Computed values

compound; symmetry; case; method; remark; result; measured
Ta2VO6; P42/mnm; no spin; GGA-PBEsol; -; "a 4.802 Å; lattice parameter c 8.633 Å; mass per unit volume 8.487 g/cc; mean nearest-neighbor separation 1.992 Å"; Ta2VO6 (trirutile, P42/mnm): a = 4.758, c = 9.159 Å
BaSrTiSnO6; Pmmm; at 2.5 GPa; GGA-PBE; -; "a 4.053 Å; unit-cell parameter b 5.700 Å; lattice parameter c 5.720 Å; mass per unit volume 6.127 g/cc; mean nearest-neighbor separation 2.160 Å; min. O–1NN distance 1.966 Å"; -
Sr2SiCO6; R32; -; GGA-PBE; -; "a 5.475 Å; lattice parameter c 18.24 Å; mass per unit volume 3.275 g/cc; mean nearest-neighbor separation 1.653 Å; min. Sr–1NN distance 2.501 Å; longest Sr bond length in the first coordination shell 2.601 Å"; -
In2S2Se; Cc; -3% biaxial strain in the (001) plane; GGA-PBEsol; -; "a 11.19 Å; unit-cell parameter b 6.491 Å; lattice parameter c 7.132 Å; mass per unit volume 5.550 g/cc; mean nearest-neighbor separation 2.537 Å; min. S–1NN distance 2.510 Å"; -
MgSnO2; P4mm; -; rev-vdW-DF2; -; "a 3.868 Å; lattice parameter c 4.799 Å; mass per unit volume 4.046 g/cc; mean nearest-neighbor separation 2.056 Å"; -
PrAlSn; I41md; -1.5% biaxial strain in the (001) plane; GGA-PBE; -; "a 4.393 Å; lattice parameter c 16.17 Å; mass per unit volume 6.101 g/cc; mean nearest-neighbor separation 2.865 Å; min. Al–1NN distance 2.611 Å; longest Al bond length in the first coordination shell 2.630 Å"; -
AlSb; F-43m; -; GGA-PBE; -; "a 6.225 Å; mass per unit volume 4.096 g/cc; mean nearest-neighbor separation 2.695 Å"; a = 6.136 Å (sphalerite, 298 K), density 4.218 g/cm³ (sphalerite)
cubic double perovskite CoPb2TeO6; -; -; GGA-PBE; not the ground state; "a 8.064 Å; mass per unit volume 8.826 g/cc; mean nearest-neighbor separation 2.141 Å"; a = 8.005 Å (diffraction), density 8.994 g/cm³ (cubic, single crystal, X-ray density from cell)
BaNi2As2; C2/m; +1.6% biaxial strain in the (001) plane; GGA-PBEsol; -; "a 12.20 Å; unit-cell parameter b 4.177 Å; lattice parameter c 4.105 Å; mass per unit volume 6.822 g/cc; mean nearest-neighbor separation 2.524 Å; min. Ni–1NN distance 2.313 Å"; -
Ba2ZnAsBi; Ima2; -; GGA-PBE; -; "a 6.930 Å; unit-cell parameter b 7.164 Å; lattice parameter c 14.05 Å; mass per unit volume 5.943 g/cc; mean nearest-neighbor separation 2.970 Å; min. Bi–1NN distance 2.905 Å"; -
ZnSnN2; R3m; at 3 GPa; GGA-PBEsol; -; "a 3.362 Å; lattice parameter c 16.25 Å; mass per unit volume 6.642 g/cc; mean nearest-neighbor separation 2.026 Å; min. Zn–1NN distance 2.011 Å; longest Zn bond length in the first coordination shell 2.069 Å"; -
HoMn12B6; R-3m; -; GGA-PBE; -; "a 9.532 Å; lattice parameter c 7.450 Å"; -